With DD-r2SCANH with spin-orbit coupling, we obtain for BaGeTeO6 (space group P312, trigonal) an excess of the least direct gap over the band gap by DD-r2SCANH of 0.15 eV.

With r²SCAN, we obtain for a Ca2CoRu3Si4(001) slab (space group P-4m2, tetragonal) (spin-unpolarized) a surface energy of 1.21 J/m².

Calculations on PbNd2Si2Se8 (space group C2/c, monoclinic) with r2SCAN+rVV10 (remark: without LO-TO splitting) yield a top optical phonon of 441 cm⁻¹.

Calculations on La2MgO4 (space group Cmce) with HSE yield a volume of 13.7 Å³ per atom.

With r²SCAN, we obtain for Er3ScS6 (space group P2_1/m, monoclinic) an electronic permittivity by r2SCAN of 6.86.

With r²SCAN, we obtain for SmZrF7 (space group P2_1, monoclinic) a volume of 16.2 Å³ per atom. As measured, it has a volume of 15.87 Å³/atom (diffraction).

Calculations on ZnIn2SnO6 (space group R3, rhombohedral) with HSE yield a highest vibration at Γ, without the longitudinal shift, in HSE06 of 648 cm⁻¹, a strength of the strongest infrared line in HSE06 of 2419 km/mol per formula unit, a strength per volume of all the infrared lines in HSE06 of 56.39 km/mol per Å³, a share of the strongest infrared line in the strength of all, in HSE06 of 36 % and a frequency of the strongest infrared line in HSE06 of 442 cm⁻¹.

With Boltzmann transport at a constant relaxation time (r2SCAN's bands fitted to HSE06's, with spin-orbit coupling), we obtain for YSc2N3 (space group P-3m1, trigonal) (temperature: 300, bands: hse06, doping: 19) a Seebeck coefficient with 10¹⁹ electrons per cm³ at 300 K from the bands alone of -255 μV/K, a conductivity mass with 10¹⁹ electrons per cm³ at 300 K of 0.25 mₑ, a complexity factor with 10¹⁹ electrons per cm³ at 300 K of 4.7, a peak power factor with electrons at 300 K for 10 fs of 9.9 μW/(cm K²), a peak power factor with electrons at 300 K for 10 fs along the best axis of 10.1 μW/(cm K²) and a ratio of the best axis's peak power factor with electrons at 300 K to the worst axis's at that doping of 1.0.

Calculations on Nd3Te4 (space group I4/mmm, tetragonal) with r²SCAN (remark: 4f levels left out) yield a computed band gap of 0.00 eV.

With AMSET without the carriers' screening of phonons (r2SCAN's bands fitted to HSE06's, with spin-orbit coupling), we obtain for Sr2CuGaO3S (space group P4/nmm, tetragonal) a mobility of holes at 600 K by AMSET of 3 cm²/(V s), a peak power factor with holes at 600 K by AMSET of 3.0 μW/(cm K²), a Seebeck coefficient with 10¹⁹ holes per cm³ at 600 K by AMSET of 434 μV/K, a peak figure of merit with holes at 600 K for an assumed lattice of 0.17, a mobility of holes at 600 K by AMSET along the second-best axis of 5 cm²/(V s) and a rate at which polar phonons scatter holes in the pure crystal at 600 K of 378.4 per ps.

Calculations on CsCl-type LaZn (space group Pm-3m, cubic) (element: Zn) with PBEsol, harmonic yield a lowest optical phonon at Γ (negative if imaginary) by PBEsol of 122 cm⁻¹, a highest phonon at Γ without the LO shift by PBEsol of 122 cm⁻¹, a lowest phonon among the waves that double the cell (negative if imaginary) by PBEsol of -15 cm⁻¹, a most imaginary phonon (negative, or 0 if there is none) by PBEsol of -15 cm⁻¹ and a top of the phonon spectrum by PBEsol of 133 cm⁻¹.

Calculations on La2O (space group R-3m, rhombohedral) with r2SCAN+rVV10 yield a volume of 25.4 Å³ per atom.

With Meep, on r2SCAN with the gap of HSE06, we obtain for Ni3TeO6 (space group R3, rhombohedral) a wire-grid extinction ratio at 365 nm of 0.2 dB and a wire-grid transmittance at 365 nm of 96 %.

With r2SCAN+rVV10, we obtain for a BiGaTe(001) slab (space group Pnma, orthorhombic) a surface energy of 0.42 J/m².

Calculations on Nb5Cu4Si4 (space group I4/m) with r²SCAN yield a shear modulus of 108 GPa and a Young's modulus of 274 GPa.

With r²SCAN, we obtain for a ScNiP(210) slab (space group Pnma, orthorhombic) (spin-unpolarized) a work function of 3.77 eV.

Calculations on NaP2 (space group C2/m) with r²SCAN yield a lattice thermal conductivity in its best direction at 300 K by the Boltzmann equation in r2SCAN of 6.97 W/(m K).

Calculations on Ti5CuGa3 (space group P63/mcm) with GGA-PBEsol yield a shear modulus of 75 GPa and a Young's modulus of 189 GPa.

With Boltzmann equation in the hybrid HSE06, we obtain for HgFe2O4 (space group Fd-3m, cubic) (temperature: 300) a mean width of the phonons, as a share of their frequency, at 300 K by the Boltzmann equation in HSE06 of 4.02 %.

With r2SCANh, we obtain for orthorhombic Cd2SnO4 (remark: without LO-TO splitting) a top optical phonon of 628 cm⁻¹.

Calculations on a Cd4ZnS5(530) slab (space group Cmc2_1, orthorhombic) with r²SCAN yield a surface energy of 0.44 J/m².

With r2SCAN+rVV10, we obtain for Y5Bi4Se (space group R-3m, rhombohedral) a width of the hyperbolic range of photon energy of 0.13 eV, a chroma C* of 2, a lightness L* of 69, a redness a* of -1, a yellowness b* of -2 and a least plasma energy over polarisations of 1.62 eV.

Calculations on LaRhSe3 (space group Pnma, orthorhombic) with Boltzmann equation in the hybrid HSE06 yield a share of the lattice thermal conductivity that is tunnelling between modes at 300 K by the Boltzmann equation in HSE06 of 3.80 %, a ratio of the lattice thermal conductivity in HSE06 at 300 K in the best direction to that in the worst of 3.55, a lattice thermal conductivity in HSE06 at 300 K in the worst direction of 2.14 W/(m K), a mean width of the phonons, as a share of their frequency, in HSE06 at 300 K of 0.8 % and a mean lattice thermal conductivity at 300 K by the Boltzmann equation in HSE06 of 4.19 W/(m K).

Calculations on DyMnO3 (space group Pnma) with r2SCAN+U yield an energy of formation of -3.07 eV per atom.

Calculations on a Li2In5(201) slab (space group C2/m, monoclinic) with r²SCAN yield a surface energy of 0.48 J/m².

With a thermal average over PBEsol's bands (fitted to HSE06's), we obtain for Cd3BeSe4 (space group P-43m, cubic) an electrons' conductivity mass on HSE06's bands of 0.156 mₑ.

With r2SCAN+rVV10, for the best-conducting or the mean polarisation, we obtain for BiFeO (space group P2/c, monoclinic) (remark: above a zero of ε1 at 5.08 eV that is too damped to count) an energy of the lowest plasmon for the best-conducting or the mean polarisation of 11.20 eV.

With r2SCAN+rVV10, we obtain for a PrAg2Sn2(103) slab (space group I4/mmm, tetragonal) a work function of 4.07 eV.

Calculations on a chalcopyrite ZnGeP2(110) slab with r2SCAN+rVV10 yield a surface energy of 1.04 J/m².

With r²SCAN, we obtain for a D019 Fe3Sn(11-20) slab a work function of 4.15 eV.

With r2SCANh, we obtain for KMgBO3 (space group P213) (remark: without LO-TO splitting) a top optical phonon of 1353 cm⁻¹.

Calculations on Be2SnGeAs4 (space group I-4, tetragonal) with HSE yield a computed least direct gap of 1.61 eV.